Calculated properties

r2SCAN predicts that CdO (Fm-3m) has an atomic volume of 13.0 Å3/atom. In the lab, it shows a volume of 12.95 Å³/atom (diffraction).